First-principles data

We ran r²SCAN on orthorhombic Hf3SiN in Cmcm and found that its V/N is 15.8 Å3/atom. We ran HSE on tetragonal LiTaMoO6 in P-421m and found that its V/N is 11.2 Å3/atom. When Y3Pd15Bi2 in P63/mmc (no spin) is calculated with r²SCAN, the V/N is 17.2 Å3/atom. When tetragonal InAlSi2Se6 in P4/mbm is calculated with r²SCAN+rVV10, the V/N is 28.8 Å3/atom. When triclinic Sm3Sc(HO2)(SeO4)4(OH)3·4H2O in P1 is calculated with r²SCAN+rVV10, the V/N is 10.8 Å3/atom. When orthorhombic V5MnBeSi in Pmm2 is calculated with r²SCAN, the V/N is 12.3 Å3/atom. We ran HSE06+D3 on triclinic Mo2O5(SO4) in P-1 and found that its V/N is 12.7 Å3/atom. We ran r²SCAN on hexagonal Re2BC in P-6m2 and found that its V/N is 10.2 Å3/atom. We ran r²SCAN+rVV10 on LiHf4Cu2Si4P2Se2Cl in I4/mmm and found that its V/N is 16.8 Å3/atom. We ran r²SCAN+rVV10 on trigonal NiPtBi2 in P-3m1 and found that its V/N is 20.8 Å3/atom. When rhombohedral Li2MgPd2 in R-3m is calculated with r²SCAN, the V/N is 14.9 Å3/atom. We ran r²SCAN on hexagonal Ni3In2Bi in P6/mmm and found that its V/N is 17.9 Å3/atom. We ran r²SCAN on orthorhombic Co2Ni3Be4Si2 in Immm and found that its V/N is 9.8 Å3/atom. When Ca4Ni3O10 in C2/m is calculated with r²SCAN, the V/N is 11.9 Å3/atom. When cubic LiCu3Ti4O12 in Im-3 is calculated with r²SCAN, the V/N is 9.9 Å3/atom. When monoclinic Y7Al16SbN24 in Pm is calculated with r²SCANh, the V/N is 12.4 Å3/atom. When trigonal Hf2Zr5InC6Bi in P3m1 is calculated with r²SCAN, the V/N is 15.3 Å3/atom. When BiCu3S3 in P212121 is calculated with r²SCAN, the V/N is 19.2 Å3/atom. Experiment gives BiCu3S3 (P212121) a volume of 19.26 Å³/atom (diffraction). When orthorhombic LaAg2AlS4 in I222 is calculated with r²SCAN, the V/N is 21.6 Å3/atom. When tetragonal Bi2NiO4 in P42/mbc is calculated with r²SCAN, the V/N is 15.8 Å3/atom. When cubic HfGe8Si7 in F-43m is calculated with r²SCAN, the V/N is 22.3 Å3/atom. We ran r²SCAN+U on tetragonal CsFeGe2O6 in I41/a and found that its V/N is 17.9 Å3/atom. We ran r²SCAN+rVV10 on CsCl-type RbI in Pm-3m and found that its V/N is 41.7 Å3/atom. Experiment gives RbI (Fm-3m) a volume of 49.47 Å³/atom (diffraction). We ran r²SCAN on CsZr12Bi8N8 in R-3m and found that its V/N is 22.5 Å3/atom.